Experiment gives Bi2Ge3Te6 (R-3m) a formation enthalpy of -234 kJ/mol. Experiment gives Bi2Ge3Te6 (R3m) a volume of 28.37 Å³/atom (diffraction). LDA predicts that Bi2Ge3Te6 (R-3m) (compare: mixture) has a DFT-LDA atomic volume of 28.51 Å³ per atom and a LDA formation energy of -0.136 eV per atom.
As measured, Te (P3121) has a volume of 33.94 Å³/atom (diffraction). r2SCAN+rVV10 gives trigonal Te (P3_121) a volume of 34.2 Å³ per atom.
GGA-PBE gives Ga13Nb5 (Cmmm) a shear modulus of elasticity of 88 GPa and a Young's modulus of 213 GPa.
HSE06 with spin-orbit coupling predicts that Cs2I6Po (Fm-3m) has a calculated energy band gap of 1.51 eV.
r²SCAN gives ZrTi2O2 (Cmmm) a volume of 12.2 Å³ per atom.
r2SCAN+U+rVV10 gives Cl11Cs7Fe2 (C2/m) a volume of 31.5 Å³ per atom.
r2SCAN+rVV10 predicts that LaRhTe (F-43m) has a shear modulus of elasticity of 35 GPa and a Young's modulus of 94 GPa.
r2SCAN+U predicts that Ag2Ni2O5Ti (Pm) has a crystal density of 6.50 g/cm³ and an E_hull (compound itself excluded from the hull) of 27 meV/atom.
r2SCAN+rVV10 predicts that F5PdRb3 (P4/mbm) has a volume of 18.9 Å³ per atom.
r²SCAN gives CuLaNi4 (P-6m2) a crystal density of 8.51 g/cm³, an E_hull (compound itself excluded from the hull) of 2 meV/atom, an atomisation energy per atom of 4.63 eV per atom and a total DOS at the Fermi energy of 0.74 per eV per atom.
r²SCAN gives Be4C4MoTi (P6_3/mmc) a crystal density of 4.68 g/cm³, an atomisation energy per atom of 5.99 eV per atom and a total DOS at the Fermi energy of 0.08 per eV per atom.
r2SCAN+U predicts that F6Li2MnV (R3) has a formation energy per atom of -3.02 eV per atom.
Experimentally, Se (amorphous) has a formation enthalpy of 5 kJ/mol, or 0.052 eV/atom (relative to trigonal Se). r2SCAN+rVV10 predicts that Se (R-3) has a formation energy per atom of 0.03 eV per atom.
r²SCAN predicts that FeO2 (I-42d) has a transport spin polarization for the optimal current direction of 0.0 %, a largest altermagnetic splitting between spin-up and spin-down bands of 0.10 eV and a stabilization energy of the best altermagnetic state over the best non-altermagnetic state of 101.5 meV per magnetic atom.
r²SCAN gives Ba3NiGe5 (R32) a magnetic moment per atom of 0.00 μB/atom.
r2SCAN+U predicts that CoFeO5V (Pnma) has a crystal density of 4.26 g/cm³ and an E_hull (compound itself excluded from the hull) of 28 meV/atom.